Computed values

MgZnSe2 (#160) (+3% biaxial (0001) strain at constant perpendicular cell length) was studied in r2SCAN meta-GGA, where its theoretical electronic band gap equals 1.9 eV.
AuRhSe2 (#166) was studied in HSE06 hybrid DFT, where its theoretical electronic band gap equals 0.9 eV.
Within DFT-LDA, MoCuAl4 (P4/mmm) is found to have a theoretical electronic band gap of 0.0 eV.
Ta3Mo5 (Cmmm) was studied in r2SCAN meta-GGA, where its theoretical electronic band gap equals 0.0 eV.
Within DFT (PBEsol), NdOs2Al2B (#123) is found to have a theoretical electronic band gap of 0.0 eV.
Within WC, Al8P4As3Sb (#156) (-2.25% axial strain along [11-20] at fixed cross-section) is found to have a theoretical electronic band gap of 0.0 eV.
monoclinic Ba2BiTaO6 (uniaxial strain ε = -2% along [001]) was studied in BEEF-vdW, where its theoretical electronic band gap equals 2.6 eV. When Ba2BiTaO6 (R-3) is measured, the band gap is 3.2 eV (film, 40 nm, optical absorption).
Within HSEsol, AlB2-type tantalum diboride is found to have a theoretical electronic band gap of 0.0 eV. When it is measured, the band gap is 0 eV (metallic, no gap).